Simulation summary

crystal  symmetry  system  method  remark  result  observed
cubic Ga₃ScO₆  Ia-3, cubic  -  DFT (r2SCAN)  -  E_form -2.4 eV per atom  -
Cs4CdSbAs  R3m  -  DFT (r2SCAN)  -  theoretical density 3.81 g/cm3; energy relative to the most stable decomposition products 3 meV per atom; E_coh per atom 1.88 eV per atom  -
tetragonal Al₂IrMn(110)  P4/mmm, tetragonal  -  DFT (r2SCAN)  -  E_surf 1.9 J/m2  -
tetragonal MoMnO₄  I4₁md, tetragonal  -  r2SCAN+U  not an altermagnet  maximum spin polarization of the current over all directions 0.00 %; largest altermagnetic splitting between spin-up and spin-down bands 0.00 eV; average altermagnetic spin splitting 0.000 eV  -
monoclinic AlFeHfH  C2/m, monoclinic  -  DFT (r2SCAN)  -  cell volume per atom 12 Å³ per atom  -
rhombohedral MnF₂  R-3m, rhombohedral  -  r2SCAN+U  -  theoretical density 3.60 g/cm3; energy relative to the most stable decomposition products 95 meV per atom  MnF2 (P42/mnm): density = 3.98 g/cm³ (single crystal)
trigonal HfSbSiSe₆  P-31m, trigonal  -  r2SCAN+rVV10  -  theoretical density 5.88 g/cm3; energy relative to the most stable decomposition products 135 meV per atom; E_coh per atom 4.02 eV per atom; total density of states (TDOS) at EF 0.16 per eV per atom  -
ilmenite AgSbO₃  -  -  r2SCANh  -  E_form -1.1 eV per atom  -
trigonal Mn₁₁V₃Nb₄(10-10)  P-3m1, trigonal  -  DFT (r2SCAN)  -  E_surf 2.2 J/m2  -
orthorhombic CaSrSi(102)  Pnma, orthorhombic  -  DFT (r2SCAN)  -  E_surf 0.8 J/m2  -
orthorhombic Pt₂Ir₃P₂  Pmmm, orthorhombic  -  r2SCAN+rVV10  -  theoretical density 16.84 g/cm3; energy relative to the most stable decomposition products 8 meV per atom; E_coh per atom 6.42 eV per atom; total density of states (TDOS) at EF 0.34 per eV per atom  -
In7Ge3  P21/m  -  DFT (r2SCAN)  -  magnetic moment per atom 0.0 Bohr magnetons per atom  -
CdAs2  I4122  -  r2SCAN+rVV10  -  reaction energy for release of solid Cd 0.39 eV per Cd atom  -
hexagonal MoCa₃O₅  P6₃/mmc, hexagonal  -  DFT (r2SCAN)  the magnetic order is undecided  magnetic moment per atom 0.0 Bohr magnetons per atom  -
NiScAlS4  Cc  -  r2SCAN+rVV10  -  calculated direct band gap 1.46 eV  -
corundum-type V₂O₃  -  -  DFT (r2SCAN)  -  cell volume per atom 10 Å³ per atom  volume = 9.86 Å³/atom (diffraction)
monoclinic TiPtYTe₅  C2/m, monoclinic  -  r2SCAN+rVV10  -  theoretical density 7.17 g/cm3; energy relative to the most stable decomposition products 62 meV per atom; E_coh per atom 4.40 eV per atom; total density of states (TDOS) at EF 0.17 per eV per atom  -
C14 Laves phase Fe₂Nb  P6₃/mmc, hexagonal  -  r2SCAN+rVV10  -  site magnetic moment (max.) 2.58 μB; magnetization 1.26 T; absolute spin polarisation at the Fermi level 44 %; min(E_non-FM) − EFM 24 meV per magnetic atom  -
monoclinic Cu₂RuCa₃  P2₁/m, monoclinic  -  DFT (r2SCAN)  -  theoretical density 4.05 g/cm3; energy relative to the most stable decomposition products 37 meV per atom; E_coh per atom 3.43 eV per atom; total density of states (TDOS) at EF 0.45 per eV per atom  -
CuIn2GeO6  P21/m  -  DFT (r2SCAN)  the magnetic order is undecided  magnetic moment per atom 0.0 Bohr magnetons per atom  -
trigonal Ga₂O  P-3m1, trigonal  -  DFT (r2SCAN)  -  magnetic moment per atom 0.0 Bohr magnetons per atom  -
rhombohedral ScFeZn₇O₁₀  R3m, rhombohedral  -  r2SCAN+U  -  bulk modulus K 159 GPa  -
triclinic TaCuBa₂Te₅  P1, triclinic  -  DFT (r2SCAN)  -  theoretical density 6.66 g/cm3; energy relative to the most stable decomposition products 211 meV per atom; E_coh per atom 3.96 eV per atom; total density of states (TDOS) at EF 0.35 per eV per atom  -
ScRhCu2  Pma2  no spin  DFT (r2SCAN)  -  cell volume per atom 14 Å³ per atom  -
monoclinic VNb₂O₇  P2₁/c, monoclinic  -  r2SCAN+U+rVV10  -  E_form -2.8 eV per atom  -
cubic Os₄Cu₃O₁₂  Im-3, cubic  -  DFT (r2SCAN)  -  relative increase in magnetic moments upon 1% volume expansion 1.86 %  -
triclinic AgSbTe  P-1, triclinic  -  r2SCAN+rVV10  -  theoretical density 6.58 g/cm3; E_coh per atom 2.84 eV per atom; total density of states (TDOS) at EF 0.03 per eV per atom  -
orthorhombic Al₂Mn  Immm, orthorhombic  -  DFT (r2SCAN)  -  bulk modulus K 96 GPa  -
Si3PS  C2/m  -  r2SCAN+rVV10  -  E_form -0.2 eV per atom  -
rhombohedral BiRaO₃  R-3, rhombohedral  -  LAK  -  cell volume per atom 18 Å³ per atom  -
trigonal MnNb₂C₂  P-3m1, trigonal  -  DFT (r2SCAN)  -  site magnetic moment (max.) 2.80 μB; magnetization 0.54 T; absolute spin polarisation at the Fermi level 9 %; min(E_non-FM) − EFM 25 meV per magnetic atom  -
WOsIr  I41/amd  -  DFT (PBEsol)  -  bulk modulus K 378 GPa  -